tetragonal CsO2 (I4/mmm)
functional: MS2
E_form: -0.95 eV/atom
lab value: formation enthalpy = -286 kJ/mol (298 K)

tetragonal NaYTe4O10 (P4_2/nbc)
functional: r2SCAN+rVV10
E_form: -1.73 eV/atom

alpha-bismuth ferrite
functional: r2SCANh
E_form: -1.53 eV/atom

B2 MgAg (Pm-3m)
functional: PBEsol
E_form: -0.25 eV/atom
lab value: formation enthalpy = -37 kJ/mol

monoclinic potassium hydroxide (KOH) (P2_1/c)
functional: HSE06
E_form: -1.35 eV/atom
lab value: KOH (monoclinic, P21/m): formation enthalpy = -424.7 kJ/mol (298.15 K)

cubic Laves phase GdIr2
functional: vdW-DF2
E_form: -0.88 eV/atom
lab value: formation enthalpy = -210 kJ/mol (powder, direct synthesis calorimetry)

α-antimony tetroxide
functional: optB88-vdW
E_form: -1.50 eV/atom
lab value: formation enthalpy = -907.5 kJ/mol for Sb2O4 (cervantite, 298.15 K)

LaAuSb2 (P4/nmm)
functional: r2SCAN0
E_form: -0.98 eV/atom

tetragonal dimanganese boride (I4/mcm)
functional: r2SCAN
E_form: -0.26 eV/atom
lab value: formation enthalpy = -91.6 kJ/mol (tetragonal, 298 K)

tetragonal Tl2CdSnSe4 (I-42m)
functional: BLYP
E_form: -0.47 eV/atom

HfMo2 (Fd-3m)
functional: SCAN
E_form: -0.14 eV/atom
lab value: formation enthalpy = -19.2 kJ/mol (powder, high-temperature direct synthesis calorimetry)

zinc-blende CuCl (F-43m)
functional: rVV10
E_form: -0.53 eV/atom
lab value: formation enthalpy = -137.2 kJ/mol (nantokite, 298 K)

monoclinic gold monoselenide (AuSe) (C2/m)
functional: r2SCAN-L
E_form: -0.12 eV/atom
lab value: formation enthalpy = -8.36 kJ/mol (with 3–5% of the gold replaced by silver, at 298 K, by solid-state galvanic cells)

orthorhombic silicon diselenide
functional: OFR2
E_form: -0.42 eV/atom
lab value: formation enthalpy = -180 kJ/mol (298 K, thermochemical tables)

tetragonal thorium oxyselenide (ThOSe) (P4/nmm)
functional: HSE06
E_form: -3.12 eV/atom

1:2 ordered perovskite barium magnesium niobate
functional: PBE
E_form: -2.92 eV/atom

half-Heusler zirconium nickel tin (F-43m)
functional: HSE06
E_form: -0.80 eV/atom

Tl2Hg3S4 (C2/c)
functional: BLYP
remark: it relaxed far from the starting structure
E_form: -0.17 eV/atom

cubic thorium monosulfide (ThS) (Fm-3m)
functional: rVV10
E_form: -1.86 eV/atom
lab value: formation enthalpy = -2.05 eV/atom (single crystal, 298 K)

UO2 (Fm-3m)
functional: PET-OMat (a learned potential that was trained on PBE), at its own relaxed structure and not DFT's
E_form: -3.29 eV/atom
lab value: formation enthalpy = -259 kcal/mol (298 K)

orthorhombic aluminum oxychloride (AlOCl) (Pmmn)
functional: optB86b-vdW
E_form: -2.57 eV/atom
lab value: formation enthalpy = -794.8 kJ/mol (powder, 298 K, solution calorimetry)

tetragonal iron trigallide (FeGa3) (P4_2/mnm)
functional: r2SCAN+D3
E_form: -0.12 eV/atom
lab value: formation enthalpy = -99.2 kJ/mol (powder, 298 K, direct synthesis calorimetry)

half-Heusler titanium nickel tin
functional: RPBE
E_form: -0.50 eV/atom

MoSi2-type Hf2Cu
functional: PBE+D3
E_form: -0.14 eV/atom